We ran HSE06 on Ba5Bi2O2 (C2/m) and found that its calculated minimum direct energy gap is 1.461 eV.

We ran HSE06 on a (11-20)-oriented trigonal NaGeBiTe₃ surface (P3m1) (8.6 Å film) and found that its calculated minimum direct energy gap is 1.633 eV.

When a (11-20)-oriented trigonal ordered Mg₀.₅Zn₀.₅S surface (P3m1) (9.7 Å film) is calculated with HSE06, the calculated minimum direct energy gap is 4.034 eV.

We ran r2SCAN on a (11-20)-oriented hexagonal LiSrP surface (P6₃/mmc) (6.5 Å film) and found that its calculated minimum direct energy gap is 0.886 eV.

When hexagonal SrAs₂O₆ (P6₃/mcm) is calculated with HSE06, the calculated minimum direct energy gap is 5.970 eV.

We ran r2SCAN+D3(BJ) on the (001) surface of Ca2PN3 (Cmce) (5.6 Å film) and found that its calculated minimum direct energy gap is 2.646 eV.

In the lab, bulk HfSe2 (1T, P-3m1) shows a smallest direct gap of 2.02 eV (reflectivity). When an atomically thin sheet of 1T-HfSe₂ (4 layers) is calculated with PBE0@PBE, the calculated minimum direct energy gap is 3.074 eV.

We ran HSE06 on a (11-20)-oriented rhombohedral LaYBi₂ surface (R-3m) (9.1 Å film) (remark: doubtful: the gap is so narrow that the bands may be crossed or inverted) and found that its calculated minimum direct energy gap is 0.478 eV.